DFT results

formula & space group & case & experimental value & theory & average volume per atom [Å³/atom] \\
\hline
Ca2AuAs & Fm-3m & (110) plane strained biaxially by +1.5% & - & PBEsol & 23.3 \\
HfZrVTe6 & P3m1 & - & - & PBE+D3(BJ) & 26.8 \\
β-Ti3Au & Pm-3n & (001) plane strained biaxially by +0.8% & unstrained Ti3Au (Pm-3n): volume 16.54 Å³/atom (diffraction) & PBEsol & 16.1 \\
SnPbSTe & R3m & - & - & LDA & 35.1 \\
Al2InGaO6 & R3 & - & - & LDA & 9.5 \\
PdCo3 & Fm-3m & - & - & EAM (force field) & 12.1 \\
CdCrO3 & Pnma & - & - & PBE+U & 13.7 \\
BiSbSe3 & Pnma & uniaxially strained by -3% along [010] & - & LDA & 26.3 \\
Ag2InGaTe4 & Fmm2 & - & - & PET-OMat-S (machine-learned potential) & 33.4 \\
Hf3Si3N8 & R3 & +1.5% uniaxial strain along [0001] & - & PET-MAD-S 1.6+D3(BJ) (machine-learned potential) & 11.5 \\
HfSSe & P3m1 & uniaxially strained by -3% along [0001] & - & LDA & 21.4 \\
PbCdH4 & P4/mmm & - & - & PBE & 12.8 \\
cubic TiS2 & - & at p = 4 GPa & TiS2 (C2/m) at ambient pressure: volume 39.12 Å³/atom (diffraction) & PET-OMAD-S (machine-learned potential) & 17.2 \\
NdCr4P2 & P4_2/mnm & - & - & PBE & 14.7 \\
SC16 GaAs & - & at p = 1 GPa & GaAs (F-43m) at ambient pressure: volume 22.59 Å³/atom (diffraction) & PBEsol & 20.5 \\
AgNiAsBr & R3m & - & - & PBE & 20.3 \\
theta-TaN & - & uniaxially strained by +1.2% along [0001] & unstrained TaN (P-6m2): volume 10.78 Å³/atom (diffraction) & PET-OMat-S (machine-learned potential) & 11.0 \\
HfSiO4 & Fmmm & - & HfSiO4 (I41/amd): volume 10.73 Å³/atom (diffraction) & PBEsol & 23.9 \\
Ti2STe3 & P3m1 & - & - & rev-vdW-DF2 & 25.2 \\
NbTi3O8 & C2/m & - & - & MACE-MPA-0 (machine-learned potential) & 11.2 \\
zinc-blende ZnS & F-43m & - & volume 19.78 Å³/atom (diffraction) & r2SCAN & 19.4 \\
SrHfO3 & Imma & - & - & PBE & 14.0 \\
YAg3 & Fm-3m & - & - & WC & 19.6 \\
full-Heusler NbFe2Al & Fm-3m & - & - & optB86b-vdW & 12.8 \\